Formula  Symmetry  Case  Functional  Remark  Result  experiment
TlF  No. 129  -  r2SCAN+rVV10  -  theoretical density 9.12 g/cc; cohesion energy 3.51 eV atom⁻¹  TlF (Pbcm): density 8.36 g/cm³ (293 K), cohesive energy 582 kJ/mol (heats of formation)
CdNd4S5F4  No. 129  -  r2SCANh  4f levels left out  theoretical min. direct gap 2.08 eV  -
TiZnBi2O6  No. 107  -  r2SCAN+rVV10  -  theoretical density 7.94 g/cc; energy relative to competing phases 49 meV/atom; cohesion energy 4.86 eV atom⁻¹  -
PtBaNa  No. 216  (111) facet  DFT-PBE  -  γ_surf 0.33 J/m2  -
BaLuPt2  P21/m  -  DFT (r2SCAN)  -  volume per atom 24.9 Å³ per atom  -
AuSrN  No. 12  -  r2SCAN+rVV10  -  volume per atom 21.4 Å³ per atom  -
K3B6O10Br  No. 160  -  DFT (r2SCAN)  -  volume per atom 13.1 Å³ per atom  volume 13.12 Å³/atom (296 K, diffraction)
GdNa5O4  No. 59  -  DFT (r2SCAN)  the magnetic order is undecided  net spin moment 0.70 Bohr magnetons per atom  -
Li3P3O3N4  No. 174  -  DFT (r2SCAN)  -  volume per atom 10.3 Å³ per atom  -
In4Rh4Y  No. 166  -  DFT (r2SCAN)  -  formation energy per atom -0.60 eV atom⁻¹  -
CaYAu  F-43m  -  DFT (r2SCAN)  -  theoretical density 6.16 g/cc; cohesion energy 3.71 eV atom⁻¹; total density of states (TDOS) at EF 0.997 per eV per atom  -
CdCuTi2  No. 129  -  DFT (r2SCAN)  -  theoretical electronic band gap 0.00 eV  -
K2PO4  No. 12  -  hybrid DFT (HSE06)  -  theoretical min. direct gap 5.98 eV  -
Pb7BeI16  Cm  -  r2SCAN+rVV10  -  theoretical electronic band gap 2.77 eV  -
beta-Ga2Se3  -  -  HSE06+D3  -  net spin moment 0.00 Bohr magnetons per atom  -
delta-Al3Ni2  -  -  DFT (r2SCAN)  -  net spin moment 0.00 Bohr magnetons per atom  -